Calculated properties

Task: estimate the r2SCAN+U shifted to the HSE06 gap result for CoScF5 (C2/c).
Answer: direct-transition absorption onset at α = 1 × 10⁴ cm⁻¹ 5.86 eV, calculated absorption onset relative to the band gap 0.52 eV, direct-transition absorption onset at α = 10 × 10⁴ cm⁻¹ 6.73 eV, 589 nm absorption coefficient due to k-conserving transitions 0.00 per μm and maximum theoretical PV efficiency for a 0.5-micrometer-thick absorber (direct absorption only) 0.0 %

Task: estimate the r2SCAN meta-GGA result for RbCoRhS3 (P21/m).
Answer: NN Co–S separation 2.23 angstrom, NN Rh–S separation 2.36 angstrom and NN Rb–S separation 3.28 angstrom

Task: estimate the r2SCAN+U+rVV10 result for MnAu2I4 (I-42m).
Answer: formation energy per atom -0.24 eV atom⁻¹

Task: estimate the r2SCAN meta-GGA result for vanadium monoboride (I4₁/amd).
Answer: reflectance at a wavelength of 450 nm 52 %, reflectance at a wavelength of 550 nm 53 %, reflectance at a wavelength of 633 nm 53 % and reflectance at a wavelength of 650 nm 53 %

Task: estimate the r2SCAN+rVV10 result for C₂H₂BrN₃Zn (P2₁/c).
Answer: E_hull 115 meV per atom, cohesion energy 4.44 eV atom⁻¹ and crystallographic density D_x 2.69 g/cm3

Task: estimate the r2SCAN+rVV10 result for SrMgSb₂ (Pnma).
Answer: average Bader charge of Sr 1.41 e, average Bader charge of Mg 1.54 e and average Bader charge of Sb -1.48 e

Task: estimate the r2SCAN meta-GGA result for IrCu₂Al₄ (Cmmm).
Answer: D(E_F) 0.23 per eV per atom

Q: What does r2SCAN+U give for RbNa₂CeF₆ (R3)?
A: The NN Na–F separation is 2.23 angstrom, the NN Ce–F separation is 2.32 angstrom and the NN Rb–F separation is 2.73 angstrom.

Task: estimate the r2SCAN meta-GGA result for PaRu₂Au (P4/mmm).
Answer: interband imaginary permittivity ε″ at 3 eV 23 and interband imaginary permittivity ε″ at 5 eV 16

Task: estimate the r2SCAN+rVV10 result for ordered BaTe₀.₅S₀.₅ (P6₃/mmc).
Answer: cell volume per atom 37.8 A^3/atom

Task: estimate the r2SCAN+rVV10 result for RbPd₂Te₃ (R3̄m).
Answer: calculated min. direct gap (incl. SOC) 0.19 eV

Task: estimate the r2SCAN + SOC result for RbNaWS₄ (P2₁/m).
Answer: valence-band spin-splitting energy 0.00 meV, coefficient α of the SOC-induced valence-band spin splitting 0.00 eV Å, spin-orbit-induced spin splitting in the conduction band 0.00 meV and conduction band spin splitting parameter α_c 0.00 eV Å

Task: estimate the r2SCAN meta-GGA result for Ti2Ta2Rh (I4/mmm).
Answer: D(E_F) 0.98 per eV per atom

Q: What does r2SCAN meta-GGA give for Sr3CdF8 (I4/mmm)?
A: The energy separation between the two highest valence bands is 0.00 eV.

Q: What does r2SCAN meta-GGA give for CaF2 (Fm-3m)?
A: The cell volume per atom is 13.4 A^3/atom.
As measured, it has a volume of 13.50 Å³/atom (100 K, diffraction).

Task: estimate the HSE06 hybrid DFT result for Li₂V₃SbO₈ (R3̄m).
Answer: calculated direct gap E_g^dir 3.01 eV and calculated E_g (with SOC) 3.00 eV